{"compound": "TcNb8", "space_group": "I4/mmm", "method": "r2SCAN", "net magnetic moment μ [Bohr magnetons per atom]": 0.00}
{"compound": "Ti2CoO5", "space_group": "Cmcm", "method": "Boltzmann equation in r2SCAN+U", "remark": "without scattering by spins", "ratio of maximum to minimum directional lattice thermal conductivity at 300 K from the Boltzmann transport equation with r2SCAN+U": 1.12, "smallest principal value of the lattice thermal conductivity tensor at 300 K from the Boltzmann transport equation with r²SCAN+U [W/(m·K)]": 8.32, "isotropically averaged lattice contribution to the thermal conductivity at 300 K (DFT+U, r2SCAN functional) [W/(m·K)]": 8.71, "experiment": "thermal conductivity 3.045 W/(m K) (polycrystal, 295 K, transient plane source)"}
{"compound": "Rb2TeSe4", "space_group": "C2/m", "method": "r2SCAN+rVV10", "theoretical minimum vertical gap between the valence and conduction bands [eV]": 1.30}
{"compound": "KBrO4", "space_group": "I41/a", "method": "G0W0@r2SCAN (with r2SCAN's spin-orbit coupling added)", "theoretical direct QP gap (G₀W₀+SOC) [eV]": 7.77, "smallest vertical gap minus band gap by single-shot GW including spin-orbit effects [eV]": 0.08}
{"compound": "ScSr2F7(10-2)", "space_group": "P21/c", "method": "r2SCAN", "surface energy [J/m2]": 0.59}
{"compound": "TbB2C2", "space_group": "P4/mbm", "method": "r2SCAN", "G-modulus [GPa]": 135, "modulus of elasticity in tension [GPa]": 327}
{"compound": "A15 OsMo3", "method": "r2SCAN", "ΔHf [eV atom⁻¹]": 0.00}
{"compound": "AgPd2La6", "space_group": "P-31m", "method": "r2SCAN", "net magnetic moment μ [Bohr magnetons per atom]": 0.31}
{"compound": "Sn2CuBa(131)", "space_group": "Cmcm", "method": "LDA", "surface energy [J/m2]": 0.71}
{"compound": "GaCo3Nb2", "space_group": "P63/mmc", "method": "r2SCAN", "volume [Å³/atom]": 13.7}
{"compound": "MnB4", "space_group": "Pnnm", "method": "r2SCAN", "ΔHf [eV atom⁻¹]": -0.23}
{"compound": "RbLaS4", "space_group": "P4/nbm", "system": "temperature: 900, bands: hse06, carriers: holes, doping: 19", "method": "AMSET without the carriers' screening of phonons (r2SCAN's bands fitted to HSE06's, with spin-orbit coupling)", "p-type Seebeck coefficient S (10¹⁹ cm⁻³, 900 K, AMSET) [uV/K]": 423, "(S²σ)_max for hole doping (AMSET, T = 900 K) [μW/(cm K²)]": 4.4, "AMSET best-axis power factor S²σ at optimal hole doping at 900 K [μW/(cm K²)]": 6.6, "p-type power factor anisotropy at 900 K (AMSET, best-axis peak over worst-axis value at the same doping)": 424.5, "peak p-type ZT at 900 K with an assumed lattice thermal conductivity": 0.35}
{"compound": "HfIr2Si", "space_group": "Cmcm", "method": "r2SCAN", "net magnetic moment μ [Bohr magnetons per atom]": 0.00}
{"compound": "Li2Co3NbO8", "space_group": "P63mc", "system": "(10-10) surface, no spin", "method": "r2SCAN+U", "ionization potential (IP) [eV]": 5.26}
{"compound": "Mn3Tl2S6(13-1)", "space_group": "C2/m", "method": "r2SCAN", "surface energy [J/m2]": 0.32}
{"compound": "Ag2BeGeO4", "space_group": "Pc", "method": "HSE06", "net magnetic moment μ [Bohr magnetons per atom]": 0.00}
{"compound": "Cu2La3", "space_group": "I4/mmm", "method": "r2SCAN", "D_calc [g/cm3]": 6.70, "signed distance to the hull of all other phases (positive above) [meV per atom]": 45, "E_coh [eV atom⁻¹]": 4.01, "DOS at the Fermi level [per eV per atom]": 0.88}
{"compound": "half-Heusler TiFeTe", "system": "temperature: 300", "method": "Boltzmann equation in the hybrid HSE06", "average κL at 300 K (HSE06, BTE) [W/(m·K)]": 27.51, "phonon thermal conductivity κph in the direction where it is lowest, from the Boltzmann equation with HSE06 at 300 K [W/(m·K)]": 27.51, "max-to-min anisotropy ratio of the phonon thermal conductivity at 300 K from HSE06 BTE calculations": 1.00, "phonon ⟨Γ/ω⟩ at 300 K (HSE06, BTE) [%]": 0.41, "κC/(κP + κC) at 300 K (phonon BTE, HSE06) [%]": 0.49}
{"compound": "LuGe2", "space_group": "Cmcm", "method": "phonons alone in r2SCAN, at 300 K", "r2SCAN electron mean free path at 300 K [nm]": 5.7}
{"compound": "Ga2Nb3", "space_group": "P4/mbm", "method": "r2SCAN", "ρ(300 K) [uOhm cm]": 18.8}
{"compound": "CaGe4O9", "space_group": "C2", "method": "r2SCAN", "κL along the highest-κ direction at 300 K (r2SCAN, BTE) [W/(m·K)]": 7.77}
{"compound": "Ti4AlC3", "space_group": "P63/mmc", "method": "r2SCAN", "square root of the Fermi-surface average of v_F² [10⁵ m/s]": 4.35, "a-axis plasma energy ħω_p [eV]": 3.49, "Drude plasma frequency for E ∥ b [eV]": 3.49, "plasma frequency along the c axis [eV]": 1.74}
{"compound": "Al2Si2O7", "space_group": "C2/c", "method": "Boltzmann equation in r2SCAN", "proportion of κL due to wave-like phonon tunnelling at 300 K (Boltzmann equation, r2SCAN) [%]": 2.00, "max-to-min anisotropy ratio of the phonon thermal conductivity at 300 K from r²SCAN BTE calculations": 1.20, "r2SCAN BTE phonon thermal conductivity κph in the direction of poorest heat conduction at 300 K [W/(m·K)]": 20.09, "r2SCAN average phonon linewidth-to-frequency ratio at 300 K [%]": 0.7, "Tr(κL)/3 at 300 K from DFT (r2SCAN) and the Boltzmann transport equation [W/(m·K)]": 21.81}
{"compound": "KCuZrS3", "space_group": "Cmcm", "method": "r2SCAN", "net magnetic moment μ [Bohr magnetons per atom]": 0.00}